| Crystal | Symmetry | System | Method | Result | experiment |
|---|---|---|---|---|---|
| CsCu4S3 | P4/mmm | - | PET-OMat-S (machine-learned potential) | ΔH_f -0.42 eV/atom | - |
| SrCO3 | Pnma | - | PBE | V/N 14.9 Å³ per atom | volume 12.84 Å³/atom (diffraction) |
| GaInSc₂S₆ | #8 | +1% biaxial strain in the (001) plane | r²SCAN+rVV10 | electron effective mass m* 0.82 m_0 | - |
| fluorite-type SrCl₂ | #225 | +1.5% shear strain between [110] and [001] | GW (G₀W₀@PBE) | calculated energy gap 7.55 eV | unstrained SrCl2 (Fm-3m): band gap 7.5 eV (Cl K and L2) |
| Co₂Zr | #227 | +0.5% biaxial strain in the (001) plane | PET-OMat-S (machine-learned potential) | V/N 13.8 Å³ per atom | unstrained Co2Zr (Fd-3m): volume 13.89 Å³/atom (diffraction) |
| Al₄Ni₂PtCo | #139 | - | SevenNet-l3i5 (machine-learned potential) | ΔH_f -0.72 eV/atom | - |
| CdAs | #61 | +1.6% biaxial strain in the (001) plane | PBEsol | strain energy 3.392 meV/atom; average in-plane normal stress (+ tensile, − compressive) 1.577 GPa | - |
| BaMnO3 | P63mc | spins ferromagnetic | PBE | calculated energy gap 0.35 eV | - |